Simulation summary

| compound | space group | method | result | experimental value |
|---|---|---|---|---|
| Ag3RbSe2 | C2/m | r2SCAN shifted to the HSE06 gap | refractive index in the long-wavelength limit 2.73; high-frequency dielectric constant ε∞ 7.45; real part of the complex refractive index at 589 nm 2.85; long-wavelength refractive-index anisotropy 0.081; birefringence value (Δn) at λ = 589 nm 0.272; optical absorption edge at 1 μm⁻¹ (direct transitions only) 0.92 eV | - |
| AlLaO3 | Imma | r2SCAN shifted to the HSE06 gap | refractive index in the long-wavelength limit 2.03; high-frequency dielectric constant ε∞ 4.10; real part of the complex refractive index at 589 nm 2.06; long-wavelength refractive-index anisotropy 0.014; birefringence value (Δn) at λ = 589 nm 0.015; Abbe coefficient 45 | AlLaO3 (perovskite, R-3c): electronic permittivity 4.51 (single crystal, FTIR reflectivity with factorized TO-LO fit); AlLaO3 (phase not stated): refractive index 4.98 (at 299792 nm, at 1 THz) |
| cotunnite-type H2Sr | - | r2SCAN shifted to the HSE06 gap | refractive index in the long-wavelength limit 1.89; high-frequency dielectric constant ε∞ 3.56; real part of the complex refractive index at 589 nm 1.95; long-wavelength refractive-index anisotropy 0.031; birefringence value (Δn) at λ = 589 nm 0.041; Abbe coefficient 21 | - |
| SrCdMn2F8 | Cmmm | r2SCAN+U shifted to the HSE06 gap | refractive index in the long-wavelength limit 1.48; high-frequency dielectric constant ε∞ 2.20; real part of the complex refractive index at 589 nm 1.49; long-wavelength refractive-index anisotropy 0.024; birefringence value (Δn) at λ = 589 nm 0.024; Abbe coefficient 65 | - |
| BiCl6LiRb2 | Fm-3m | r2SCAN shifted to the HSE06 gap+SOC | refractive index in the long-wavelength limit 1.86; high-frequency dielectric constant ε∞ 3.46; real part of the complex refractive index at 589 nm 1.93; Abbe coefficient 17; optical absorption edge at 1 μm⁻¹ (direct transitions only) 3.89 eV; calculated energy difference ΔE (absorption onset minus band gap) 0.53 eV | - |
| Br6GePb2 | P-31m | r2SCAN+rVV10 shifted to the HSE06 gap | refractive index in the long-wavelength limit 2.26; high-frequency dielectric constant ε∞ 5.12; real part of the complex refractive index at 589 nm 2.39; long-wavelength refractive-index anisotropy 0.080; birefringence value (Δn) at λ = 589 nm 0.092; Abbe coefficient 14 | - |
| Cl7Mg2Tl3 | Cmmm | r2SCAN+rVV10 shifted to the HSE06 gap | refractive index in the long-wavelength limit 1.96; high-frequency dielectric constant ε∞ 3.85; real part of the complex refractive index at 589 nm 2.01; long-wavelength refractive-index anisotropy 0.019; birefringence value (Δn) at λ = 589 nm 0.021; Abbe coefficient 26 | - |
| Sr2RhSnO6 | P21/c | r2SCAN shifted to the HSE06 gap | refractive index in the long-wavelength limit 2.71; high-frequency dielectric constant ε∞ 7.36; real part of the complex refractive index at 589 nm 1.92; long-wavelength refractive-index anisotropy 0.279; birefringence value (Δn) at λ = 589 nm 2.804; optical absorption edge at 1 μm⁻¹ (direct transitions only) 1.70 eV | - |
| C4H5AgN2 | P21/c | r2SCAN+rVV10 shifted to the HSE06 gap | refractive index in the long-wavelength limit 1.85; high-frequency dielectric constant ε∞ 3.42; real part of the complex refractive index at 589 nm 1.89; long-wavelength refractive-index anisotropy 0.183; birefringence value (Δn) at λ = 589 nm 0.193; Abbe coefficient 28 | - |
| HgNa2O8S2 | C2/c | r2SCAN shifted to the HSE06 gap | refractive index in the long-wavelength limit 1.65; high-frequency dielectric constant ε∞ 2.74; real part of the complex refractive index at 589 nm 1.67; long-wavelength refractive-index anisotropy 0.046; birefringence value (Δn) at λ = 589 nm 0.050; Abbe coefficient 50 | - |
| Rb3PaSe4 | Cmmm | r2SCAN+rVV10 shifted to the HSE06 gap | refractive index in the long-wavelength limit 2.16; high-frequency dielectric constant ε∞ 4.66; real part of the complex refractive index at 589 nm 2.33; long-wavelength refractive-index anisotropy 0.216; birefringence value (Δn) at λ = 589 nm 0.291; optical absorption edge at 1 μm⁻¹ (direct transitions only) 2.55 eV | - |
| CsKFeCl4 | P21 | r2SCAN+U+rVV10 shifted to the HSE06 gap | refractive index in the long-wavelength limit 1.66; high-frequency dielectric constant ε∞ 2.76; real part of the complex refractive index at 589 nm 1.69; long-wavelength refractive-index anisotropy 0.014; birefringence value (Δn) at λ = 589 nm 0.015; Abbe coefficient 39 | - |
| ordered Rb0.5K0.5InBr2 | P2/m | r2SCAN+rVV10 shifted to the HSE06 gap | refractive index in the long-wavelength limit 1.94; high-frequency dielectric constant ε∞ 3.75; real part of the complex refractive index at 589 nm 2.02; long-wavelength refractive-index anisotropy 0.002; birefringence value (Δn) at λ = 589 nm 0.005; Abbe coefficient 15 | - |
| Ca2MgN2 | P21/c | r2SCAN shifted to the HSE06 gap | refractive index in the long-wavelength limit 2.28; high-frequency dielectric constant ε∞ 5.19; real part of the complex refractive index at 589 nm 2.44; long-wavelength refractive-index anisotropy 0.138; birefringence value (Δn) at λ = 589 nm 0.195; optical absorption edge at 1 μm⁻¹ (direct transitions only) 2.70 eV | - |
| Sm2DyYN4 | P2/m | r2SCAN shifted to the HSE06 gap | refractive index in the long-wavelength limit 3.25; high-frequency dielectric constant ε∞ 10.5; real part of the complex refractive index at 589 nm 2.83; long-wavelength refractive-index anisotropy 0.017; birefringence value (Δn) at λ = 589 nm 0.012; optical absorption edge at 1 μm⁻¹ (direct transitions only) 1.01 eV | - |
| BaAgIrF6 | P312 | r2SCAN shifted to the HSE06 gap | refractive index in the long-wavelength limit 1.58; high-frequency dielectric constant ε∞ 2.50; real part of the complex refractive index at 589 nm 1.60; long-wavelength refractive-index anisotropy 0.021; birefringence value (Δn) at λ = 589 nm 0.024; Abbe coefficient 52 | - |
| BiO4P | Pmn21 | r2SCAN shifted to the HSE06 gap+SOC | refractive index in the long-wavelength limit 2.02; high-frequency dielectric constant ε∞ 4.08; real part of the complex refractive index at 589 nm 2.09; long-wavelength refractive-index anisotropy 0.008; birefringence value (Δn) at λ = 589 nm 0.016; Abbe coefficient 20 | - |
| C10H12BrNO3 | P21 | r2SCAN+rVV10 shifted to the HSE06 gap | refractive index in the long-wavelength limit 1.70; high-frequency dielectric constant ε∞ 2.90; real part of the complex refractive index at 589 nm 1.74; long-wavelength refractive-index anisotropy 0.260; birefringence value (Δn) at λ = 589 nm 0.291; Abbe coefficient 31 | - |
| C21H34O4SSi | P1 | r2SCAN+rVV10 shifted to the HSE06 gap | refractive index in the long-wavelength limit 1.65; high-frequency dielectric constant ε∞ 2.72; real part of the complex refractive index at 589 nm 1.67; long-wavelength refractive-index anisotropy 0.111; birefringence value (Δn) at λ = 589 nm 0.127; Abbe coefficient 40 | - |
| Br8Hg2RbV | P-1 | r2SCAN+rVV10 shifted to the HSE06 gap | refractive index in the long-wavelength limit 1.97; high-frequency dielectric constant ε∞ 3.90; real part of the complex refractive index at 589 nm 2.05; long-wavelength refractive-index anisotropy 0.175; birefringence value (Δn) at λ = 589 nm 0.204; optical absorption edge at 1 μm⁻¹ (direct transitions only) 2.57 eV | - |
| CaV(PO4)2 | C2/m | r2SCAN+U shifted to the HSE06 gap | refractive index in the long-wavelength limit 1.85; high-frequency dielectric constant ε∞ 3.41; real part of the complex refractive index at 589 nm 1.90; long-wavelength refractive-index anisotropy 0.154; birefringence value (Δn) at λ = 589 nm 0.180; Abbe coefficient 20 | - |
| As2LiNaSn | C2/m | r2SCAN+rVV10 shifted to the HSE06 gap | refractive index in the long-wavelength limit 3.26; high-frequency dielectric constant ε∞ 10.6; real part of the complex refractive index at 589 nm 3.58; long-wavelength refractive-index anisotropy 0.698; birefringence value (Δn) at λ = 589 nm 0.555; optical absorption edge at 1 μm⁻¹ (direct transitions only) 0.57 eV | - |
| Bi2CmO4At | P4/mmm | r2SCAN shifted to the HSE06 gap | refractive index in the long-wavelength limit 2.50; high-frequency dielectric constant ε∞ 6.26; real part of the complex refractive index at 589 nm 2.71; long-wavelength refractive-index anisotropy 0.137; birefringence value (Δn) at λ = 589 nm 0.239; optical absorption edge at 1 μm⁻¹ (direct transitions only) 2.34 eV | - |
| O2Si | I4/mmm | r2SCAN shifted to the HSE06 gap | refractive index in the long-wavelength limit 1.38; high-frequency dielectric constant ε∞ 1.89; real part of the complex refractive index at 589 nm 1.38; long-wavelength refractive-index anisotropy 0.000; birefringence value (Δn) at λ = 589 nm 0.000; Abbe coefficient 87 | O2Si (amorphous): electronic permittivity 2.15 (high-frequency dielectric constant); O2Si (amorphous, fused quartz): refractive index 1.46 (visible); O2Si (quartz, P3121): size of the birefringence 0.0091 (single crystal, at 600 nm) |
| Br6SnZr | C2/m | r2SCAN+rVV10 shifted to the HSE06 gap | refractive index in the long-wavelength limit 2.27; high-frequency dielectric constant ε∞ 5.15; real part of the complex refractive index at 589 nm 2.51; long-wavelength refractive-index anisotropy 0.302; birefringence value (Δn) at λ = 589 nm 0.589; optical absorption edge at 1 μm⁻¹ (direct transitions only) 2.58 eV | - |
| C9H11NO5 | P21 | r2SCAN+rVV10 shifted to the HSE06 gap | refractive index in the long-wavelength limit 1.61; high-frequency dielectric constant ε∞ 2.60; real part of the complex refractive index at 589 nm 1.63; long-wavelength refractive-index anisotropy 0.083; birefringence value (Δn) at λ = 589 nm 0.086; Abbe coefficient 64 | - |
| At6VZr | P-31m | r2SCAN+rVV10 shifted to the HSE06 gap | refractive index in the long-wavelength limit 2.54; high-frequency dielectric constant ε∞ 6.43; real part of the complex refractive index at 589 nm 3.71; long-wavelength refractive-index anisotropy 0.328; birefringence value (Δn) at λ = 589 nm 2.429; optical absorption edge at 1 μm⁻¹ (direct transitions only) 2.06 eV | - |
| BaCsF6Mo | Imma | r2SCAN+U shifted to the HSE06 gap | refractive index in the long-wavelength limit 1.54; high-frequency dielectric constant ε∞ 2.36; real part of the complex refractive index at 589 nm 1.55; long-wavelength refractive-index anisotropy 0.021; birefringence value (Δn) at λ = 589 nm 0.021; Abbe coefficient 60 | - |
| Ta(O2)F5 | Imm2 | r2SCAN+rVV10 shifted to the HSE06 gap | refractive index in the long-wavelength limit 1.49; high-frequency dielectric constant ε∞ 2.22; real part of the complex refractive index at 589 nm 1.50; long-wavelength refractive-index anisotropy 0.010; birefringence value (Δn) at λ = 589 nm 0.011; Abbe coefficient 61 | - |
| AlF6Fr2Na | R-3m | r2SCAN shifted to the HSE06 gap+SOC | refractive index in the long-wavelength limit 1.52; high-frequency dielectric constant ε∞ 2.32; real part of the complex refractive index at 589 nm 1.53; long-wavelength refractive-index anisotropy 0.001; birefringence value (Δn) at λ = 589 nm 0.001; Abbe coefficient 87 | - |
| K3AgMg2F9 | C2/m | r2SCAN shifted to the HSE06 gap | refractive index in the long-wavelength limit 1.48; high-frequency dielectric constant ε∞ 2.19; real part of the complex refractive index at 589 nm 1.50; long-wavelength refractive-index anisotropy 0.055; birefringence value (Δn) at λ = 589 nm 0.066; optical absorption edge at 1 μm⁻¹ (direct transitions only) 2.96 eV | - |
| Pu3TeBr7 | P3m1 | r2SCAN+rVV10 shifted to the HSE06 gap | refractive index in the long-wavelength limit 1.97; high-frequency dielectric constant ε∞ 3.90; real part of the complex refractive index at 589 nm 2.07; long-wavelength refractive-index anisotropy 0.150; birefringence value (Δn) at λ = 589 nm 0.216; optical absorption edge at 1 μm⁻¹ (direct transitions only) 2.73 eV | - |